Within WC, ZnAl (#221) is found to have a D(E) averaged from about 0.2 eV below to about 0.2 eV above EF of 0.359 states/eV per atom and a ⟨vF⟩ of 16.71 10⁵ m/s.

Within GGA-PBE, rocksalt NbC (#225) (under biaxial strain of -4.5% in the (111) plane, other dimensions fixed) is found to have a D(E) averaged from about 0.2 eV below to about 0.2 eV above EF of 0.339 states/eV per atom, a ⟨vF⟩ of 8.482 10⁵ m/s, an E(ε) − E(0) of 113.6 meV/atom and an average in-plane stress (tensile positive) of -39.65 GPa.

A two-dimensional structure of NbSSe (+1.5% in-plane biaxial strain) was studied in GGA-PBE, where its D(E) averaged from about 0.2 eV below to about 0.2 eV above EF equals 0.976 states/eV per atom, its E(ε) − E(0) equals 5.786 meV/atom and its mean in-plane 2D stress (positive = tensile) equals 1.848 N/m.

D023 ZrAl3 (I4/mmm) was studied in r²SCAN, where its D(E) averaged from about 0.2 eV below to about 0.2 eV above EF equals 0.250 states/eV per atom and its melting temperature equals 1898 K. Measurements on it find a melting point of 1853 K.